Calculated properties

Task: estimate the r2SCAN result for CeIrGe (I41md).
Answer: volume 22 Å³ per atom
Experiment gives CeIrGe (Pnma) a volume of 19.52 Å³/atom (diffraction).

Task: estimate the r2SCAN+rVV10 result for RbGeBr3 (Imma).
Answer: volume 32 Å³ per atom
As measured, RbGeBr3 (Pna21) has a volume of 34.80 Å³/atom (diffraction).

Q: What does r2SCAN+rVV10 give for Sc2SnF8 (Immm, no. 71)?
A: The volume is 15 Å³ per atom.

Task: estimate the PBE result for WOsIr (Pnma, no. 62).
Answer: volume 15 Å³ per atom

Q: What does PBE give for Lu4Os7Ge6 (Im-3m, no. 229)?
A: The volume is 17 Å³ per atom.

Q: What does r2SCAN give for TiNiAs (P-62m, no. 189)?
A: The volume is 14 Å³ per atom.

Q: What does r2SCAN give for Li7SbSi2O10 (C2/m, no. 12)?
A: The volume is 8 Å³ per atom.

Q: What does r2SCAN give for Li2TcO3 (C2/m)?
A: The volume is 9 Å³ per atom.

Task: estimate the r2SCAN+rVV10 result for KNO3 (potassium nitrate) (R3m, no. 160).
Answer: volume 14 Å³ per atom
When KNO3 (R3m) is measured, the volume is 15.04 Å³/atom (123 K, diffraction).

Q: What does r2SCAN give for V2B3 (Cmcm, no. 63)?
A: The volume is 8 Å³ per atom.
In experiments on it, the volume is 8.41 Å³/atom (diffraction).

Task: estimate the r2SCAN result for CaMgZnN2 (P2/m, no. 10).
Answer: volume 13 Å³ per atom

Task: estimate the r2SCAN result for CaNi3Sn2 (P-62m, no. 189).
Answer: volume 18 Å³ per atom

Q: What does r2SCAN give for Hf3Ti2Ir3 (P6_3/mcm, no. 193)?
A: The volume is 17 Å³ per atom.

Q: What does r2SCAN give for Rb2PH2 (Imm2, no. 44)?
A: The volume is 28 Å³ per atom.

Q: What does r2SCAN give for LiAg3Ti2O6 (C2/m)?
A: The volume is 12 Å³ per atom.

Q: What does r2SCAN+rVV10 give for NaBe(CO3)(OH) (P2_1, no. 4)?
A: The volume is 9 Å³ per atom.